Simulation summary

We ran r2SCAN+rVV10 on LiRh4In5(010) surface (Cmmm, #65) and found that its work function is 4.38 eV.
When the (0001) surface of Ti9O2N8 (R-3m) is calculated with r2SCAN, the work function is 5.52 eV.
When V3Mo2B12(0001) surface (P6/mmm, #191) is calculated with r2SCAN, the work function is 6.09 eV.
We ran r2SCAN on the (001) surface of Ta5GeB2 (I4/mcm) and found that its work function is 4.57 eV.
When hcp Zr(11-22) surface is calculated with r2SCAN, the work function is 3.54 eV. As measured, Zr (P63/mmc) has a work function of 3.95 eV (photoelectric yield).
When Y2Pd(210) surface (Pnma, #62) is calculated with PBEsol, the work function is 3.40 eV.
We ran r2SCAN+rVV10 on PtSbAs(001) surface (Pbca, #61) and found that its work function is 4.89 eV.
When Zr3Ta2N6(0001) surface (R-3m, #166) is calculated with r2SCAN, the work function is 5.07 eV.
When HoPd2Si(201) surface (Pnma, #62) is calculated with r2SCAN, the work function is 3.95 eV.
We ran r2SCAN+rVV10 on the (331) surface of Pd8Au7In3 (Cmmm) and found that its work function is 4.95 eV.
We ran r2SCAN on MoPt8(301) surface (I4/mmm, #139) and found that its work function is 5.53 eV.
We ran r2SCAN on Sc2ZrO4(001) surface (Cmcm, #63) and found that its work function is 3.49 eV.
We ran r2SCAN on Sc4SeS2(10-14) surface (R-3m, #166) and found that its work function is 2.67 eV.
When MnNi2(103) surface (Immm, #71) is calculated with r2SCAN, the work function is 4.41 eV.
We ran r2SCAN on PtAl3(130) surface (Cmcm, #63) and found that its work function is 4.37 eV.
We ran PBEsol on CrB-type MnB(111) surface and found that its work function is 5.12 eV.